Within HSE06, Al2MgN4Si (Pmn21, #31) is found to have a cell volume per atom of 10.5 A^3/atom.
Within r²SCAN+rVV10, Mg2OSc2 (Fd-3m, #227) is found to have a cell volume per atom of 20.7 A^3/atom.
Within r²SCAN+rVV10, Ag2NOF7 (C2) is found to have a cell volume per atom of 15.4 A^3/atom.
BeCo2O4 (Fd-3m, #227) was studied in r²SCAN+U, where its cell volume per atom equals 8.1 A^3/atom.
carborundum (SiC) (Pbca, #61) was studied in HSE06, where its cell volume per atom equals 10.4 A^3/atom. In the lab, SiC (24-layer polytype, R3m) shows a volume of 10.37 Å³/atom (diffraction).
Cs8Te (I4/m, #87) was studied in r²SCAN, where its cell volume per atom equals 101.9 A^3/atom.
Within r²SCAN+rVV10, ordered Hf0.5Zr0.5Cl4 (P2, #3) is found to have a cell volume per atom of 26.9 A^3/atom.
Within r²SCAN, NiZn2 (Pnma) is found to have a cell volume per atom of 12.3 A^3/atom.